Calculated properties

r2SCAN meta-GGA predicts that AgCu₇P₈N₁₆ (I4̄) has a Debye velocity v_D of 4.80 km/s, a maximum sound velocity over all directions of 8.41 km/s, a minimum sound velocity over all directions of 3.69 km/s, an acoustic impedance Z (polycrystal) of 43.6 MRayl and a Cahill minimum thermal conductivity κ_min at room temperature of 1.49 W/(m K).

HSE06 hybrid DFT predicts that CaZrO₃ (Cmcm) has a calculated min. direct gap of 5.23 eV.

r2SCAN meta-GGA predicts that YPt₄In₄ (112̄0) (P6₃/mmc) has an E_vac − E_F of 4.34 eV.

r2SCAN+rVV10 gives Li₄CrO₅ (C2/c) a formation energy per atom of -2.10 eV atom⁻¹.

r2SCAN meta-GGA gives an O interstitial (Oᵢ) in MgHf₃N (Cmcm) a single-atom oxygen binding energy in the host of 5.23 eV, a volume change on inserting one O atom of 0.2 Å3 and a M_tot(host cell + one O atom) − M_tot(host cell) of 0.00 μB.

DD-RSH-CAM with spin-orbit coupling predicts that Zn3InAlO6 (R3m) has a calculated bandgap of 4.66 eV.

r2SCAN+rVV10 predicts that Zn₂Si₂AsP₃ (C2) has a mean atomic volume of 19.3 Å3/atom.

r2SCAN+rVV10 gives Na₂Zn₂S₃ (C2/c) a magnetic moment per atom of 0.00 μ_B/atom.

r2SCAN meta-GGA predicts that BaSrMo₂O₆ (Fm3̄m) has a max. atomic moment of 0.80 μB, a volume magnetization μ_0M of 0.00 T, an absolute value of the spin polarization at E_F of 0.00 % and a magnetic energy difference ΔE = E_other − E_FM (lowest-energy other order) of -111 meV per magnetic atom.

G0W0@r2SCAN, with the vacuum from r2SCAN gives the (100) surface of Na2SiO3 (Cmc21) a G0W0 electron affinity of -0.63 eV and a G₀W₀ ionization energy (IE) of the lowest-energy facet of 6.95 eV.

r2SCAN meta-GGA gives Hf10Ga3Sb3 (P-62m) a mean atomic volume of 20.5 Å3/atom.

In experiments on BaZn2As2 (Pnma), the volume is 23.19 Å³/atom (diffraction). r2SCAN meta-GGA gives BaZn₂As₂ (P3̄m1) a mean atomic volume of 24.1 Å3/atom.

r2SCAN meta-GGA gives GdCoAl₅ (P4/mmm) a formation energy per atom of -0.44 eV atom⁻¹.

r2SCAN meta-GGA predicts that a dilute Mn solute in Hf24MnGe15 (Imm2) (remark: with the Mn on Hf) has a solution energy E_sol of the solute of 0.41 eV, a dopant solution energy at the solubility limit of 0.77 eV, a change in supercell volume induced by a single dopant atom of -4.9 Å3 and a binding energy of the impurity-vacancy pair of 0.44 eV.

r2SCAN+rVV10 gives the neutral Ti vacancy (V_Ti) in PbTiO₄ (P4/n) a net moment change per monovacancy (ΔM_vac) of 2 μB.

r2SCAN0 gives Ca₆ZrO₈ (Fm3̄m) a calculated min. direct gap of 6.91 eV, a volumetric mass density of 3.55 g/cc and an energy above the convex hull of competing phases of 16 meV atom⁻¹.

a hydrogen-like model (on r2SCAN+rVV10's band mass) gives a Se antisite on the Ge site (Se_Ge) in ordered GeTe₀.₈₇₅Se₀.₁₂₅ (R3m) (remark: a hydrogen-like estimate) a DD-RSH-CAM acceptor ionisation energy of the defect, measured from the valence band edge of 0.00 eV and a deepest defect level from the nearest band edge (DD-RSH-CAM) of 0.00 eV.

r2SCAN meta-GGA gives the (01-12) surface of Pb2PrSbO6 (R-3) (remark: 4f levels left out) a semi-local DFT electron affinity (EA) of 2.07 eV and an E_vac − E_VBM (semilocal DFT) of 5.38 eV.

Measurements on InTe (Fm-3m) find a volume of 29.22 Å³/atom (diffraction). r2SCAN meta-GGA gives TlSe-type InTe a mean atomic volume of 33.3 Å3/atom.

r2SCAN meta-GGA predicts that WFeB (Pnma) has a magnetic moment per atom of 0.00 μ_B/atom.

r2SCAN meta-GGA predicts that RuAl₂ (110) (I4/mmm) has an E_surf of 1.93 J/m2.

r2SCAN meta-GGA predicts that Pr3Al4Si6 (P-3m1) has a formation energy per atom of -0.49 eV atom⁻¹.

r2SCAN meta-GGA gives La₃ZnN (Pm3̄m) a rigidity modulus of 37 GPa and a Young's modulus of elasticity of 94 GPa.

r2SCAN meta-GGA gives CdMo6Se8 (R-3) a magnetic moment per atom of 0.00 μ_B/atom.